With HSE06+D3(BJ), we obtain for Sn2TiS2Se4 (No. 164) (+3% biaxial strain in the (0001) plane) a volume of 23.3 Å³/atom.
Calculations on niobium silicide (NbSi) (No. 198) with r2SCAN yield a volume of 16.0 Å³/atom.
Calculations on NaS (Immm) with r2SCAN yield a volume of 23.1 Å³/atom. When NaS (R-3m) is measured, the volume is 26.23 Å³/atom (diffraction).
Calculations on W5Ta4 intermetallic (No. 12) with r2SCAN yield a volume of 16.7 Å³/atom.
Calculations on Ti4RuCu (P4/mmm) with optPBE-vdW yield a volume of 15.6 Å³/atom.
Calculations on Nb2C (niobium subcarbide) (No. 164) (+0.8% biaxial strain in the (10-10) plane) with AM05 yield a volume of 14.0 Å³/atom.
With PBEsol, we obtain for BeAg2I2Br2 (Fmm2) a volume of 30.5 Å³/atom.
With r2SCAN, we obtain for VRh (P4/mmm) a volume of 13.4 Å³/atom. Measurements on VRh (P4/mmm) find a volume of 13.58 Å³/atom (diffraction).
Calculations on Cd4SSe3 (No. 31) (at 6 GPa) with r2SCAN yield a volume of 25.5 Å³/atom.
With optB88-vdW, we obtain for Si4GeC3 (No. 215) (+1.6% biaxial strain in the (001) plane) a volume of 13.2 Å³/atom.
With r2SCAN, we obtain for Ba2CaZn3O3S3 (No. 146) (-4.5% biaxial strain in the (0001) plane) a volume of 18.9 Å³/atom.
Calculations on calcium tin lead selenide (Ca3SnPb2Se6) (No. 12) with MS-PBEl yield a volume of 28.1 Å³/atom.
Calculations on NbSnS2Se2 (No. 187) (at 2 GPa) with HSE06+D3(BJ) yield a volume of 19.9 Å³/atom.
With SOGGA, we obtain for Cs2CdCl2Br2 (I4/mmm) a volume of 34.4 Å³/atom.
Calculations on hafnium titanium nitride (HfTi3N2) (No. 74) with PBEsol yield a volume of 12.8 Å³/atom.
With r2SCAN, we obtain for AgZnGaAl2 (I4mm) a volume of 18.4 Å³/atom.